First-principles data

Compound, Space group, Case, Method, Remark, Result, experiment
NbTi₃O₈, C2/m, uniaxial strain ∥ [100]: +2.4%, revTPSS, doubtful, density of states within about 0.4 eV of the Fermi level 0.335 states/eV per atom; spin polarisation near the Fermi level 35.46 %, -
V₃Se₄, C2/m, -1% isotropic strain within the (001) plane, DFT-PBE, -, net magnetic moment 0.3 μB/atom, -
La₃Al, Pm3̄m, same cell size and shape as La₃In, DFT-r2SCAN, -, density of states within about 0.2 eV of the Fermi level 1.373 states/eV per atom; mean Fermi velocity 3.004 10⁵ m/s; shear modulus (Hill average) 18.12 GPa; Young's modulus (Hill average) 45.74 GPa; elastic constant C11 51.78 GPa; elastic constant C12 22.19 GPa, -
LiAgGa₂Si₂, P3̄m1, P = 3 GPa, DFT-PBE, doubtful, lattice constant a 4.101 Å; lattice constant c 6.919 Å; mean distance to the nearest neighbour 2.551 Å; shortest distance from Ga to its first shell of neighbours 2.441 Å; longest distance from Ga to its first shell of neighbours 2.705 Å, -
Cs₄SnGeBr₁₂, R3̄m, -, DFT-PBEsol, -, formation energy -1.4 eV/atom, -
Mg3Hg3S5Se, P3m1, -, PBEsol+U, -, volume 25 Å³/atom, -
CdZn2SeTe2, Cm, "+2.4% biaxial strain in the (010) plane, other dimensions held", DFT-r2SCAN, -, mean electron effective mass 0.10 m_e, -
wurtzite InN, -, -, GFN1-xTB (tight binding), -, bulk modulus 77 GPa, "bulk modulus 125.5 GPa (wurtzite, X-ray diffraction)"
K₃Ta₂NbO₉, P4/mmm, -1% isotropic strain within the (110) plane, MACE-MPA-0 (machine-learned potential), -, "energy relative to the unstrained cell 2.878 meV/atom; mean in-plane stress, positive in tension -3.556 GPa", -
ScGaIn₂O₆, R3, -, DFT-PBEsol, -, lattice constant a 5.335 Å; lattice constant c 14.23 Å; density 6.254 g/cm³; mean distance to the nearest neighbour 2.032 Å; shortest distance from Ga to its first shell of neighbours 1.966 Å; longest distance from Ga to its first shell of neighbours 2.089 Å, -
Sr₂ZrSnO₆, Pmm2, -, rSCAN, -, mean electron effective mass 0.33 m_e, -
Tl₂Ba₂CuO₆, Cmce, -2.4% isotropic strain within the (001) plane, DFT-PBE, doubtful, "mean in-plane stress, positive in tension -3.479 GPa", -
ScCu₂GaO₄, P3̄m1, same cell size and shape as ScCu₂InO₄, DFT-PBEsol, -, calculated smallest direct gap 1.085 eV, -
SnS₂, -, two-dimensional structure, WC+SOC, -, mean electron effective mass 0.37 m_e, -
GaInN2, R-3m, -, DFT-PBEsol, -, shear modulus (Hill average) 90.99 GPa; Young's modulus (Hill average) 237.0 GPa; elastic constant C11 328.1 GPa; elastic constant C12 169.5 GPa; elastic constant C13 96.85 GPa, -
B4 MgO, -, -, DFT-PBEsol, -, elastic Debye temperature 558.9 K, "MgO (periclase, Fm-3m): Debye temperature 941 K (single crystal, 298 K, from elastic constants)"
tetragonal LaOF, P4/nmm, -, PBEsol+SOC, -, volume 16 Å³/atom, volume 16.32 Å³/atom (diffraction)
Ge₅Si₃, P3m1, -, DFT-PBE, without LO-TO splitting, highest zone-center phonon frequency 456 cm-1, -
2H-AgAlO₂, -, +0.5% isotropic strain within the (0001) plane, GW (G0W0@PBEsol), -, calculated band gap 2.7 eV, "unstrained AgAlO2 (orthorhombic β, Pna21): band gap 2.95 eV"
RbLiS, P6₃/mmc, -, DFT-PBEsol, -, elastic constant C33 44.02 GPa; elastic constant C44 17.89 GPa; Poisson's ratio (Hill average) 0.220; longitudinal speed of sound in a polycrystal 4.360 km/s; transverse speed of sound in a polycrystal 2.612 km/s; elastic Debye temperature 296.0 K, -
Si₂CGe, P3m1, uniaxial strain ∥ [0001]: -1.2%, DFT (LDA), -, volume 15 Å³/atom, -
MnPS₃, C2/m, -, rev-vdW-DF2, -, volume 20 Å³/atom, -
BaCa₂Bi₂, P3̄m1, -, PET-OMat-S (machine-learned potential), -, lowest optical phonon at the zone centre (negative if imaginary) 50.86 cm⁻¹, -
TaS₂, -, two-dimensional structure, MS2, -, density of states within about 0.2 eV of the Fermi level 0.485 states/eV per atom, -